Volume, by material and method

### Ag2FeSnS4 (I-42m)
| source | value | notes |
|---|---|---|
| measured | 22.57 Å³/atom | diffraction |
| PBE | 23.16 Å³/atom | calculated |
| PBEsol | 21.95 Å³/atom | calculated |
| HSE06 | 23.37 Å³/atom | calculated |

### orthorhombic perovskite KCdF3
| source | value | notes |
|---|---|---|
| measured | 16.13 Å³/atom | diffraction |
| r2SCAN | 16.18 Å³/atom | calculated |
| r2SCAN+rVV10 | 15.91 Å³/atom | calculated |

### BiCo2BP2O10 (P21/m)
| source | value | notes |
|---|---|---|
| measured | 10.92 Å³/atom | 293 K, diffraction |
| r2SCAN+U | 10.93 Å³/atom | calculated |

### monoclinic ScOF (P21/c)
| source | value | notes |
|---|---|---|
| measured | 11.46 Å³/atom | diffraction |
| r2SCAN | 11.43 Å³/atom | calculated |
| PBEsol | 11.3 Å³/atom | calculated |
| HSE06 | 11.46 Å³/atom | calculated |

### Na3Y(BO3)2 (P21/c)
| source | value | notes |
|---|---|---|
| measured | 12.17 Å³/atom | diffraction |
| r2SCAN | 12.09 Å³/atom | calculated |

### Cs3ScCl6 (Fm-3m)
| source | value | notes |
|---|---|---|
| measured | 34.44 Å³/atom | 293 K, diffraction |
| r2SCAN | 37.36 Å³/atom | calculated |
| PBEsol | 36.02 Å³/atom | calculated |
| PBE | 38.62 Å³/atom | calculated |

### CaSiN2 (Pbca)
| source | value | notes |
|---|---|---|
| measured | 12.11 Å³/atom | 150 K, diffraction |
| r2SCAN | 12.03 Å³/atom | calculated |
| PBEsol | 11.99 Å³/atom | calculated |
| HSE06 | 12.06 Å³/atom | calculated |

### CsPbI3 (Pnma)
| source | value | notes |
|---|---|---|
| measured | 44.51 Å³/atom | 295 K, diffraction |
| measured | 44.39 Å³/atom | 293 K, diffraction |
| measured | 47.46 Å³/atom | 295 K, diffraction |
| PW91 | 47.32 Å³/atom | calculated |
| HSE06+D3 | 42.7 Å³/atom | calculated |
| LDA | 41.19 Å³/atom | calculated |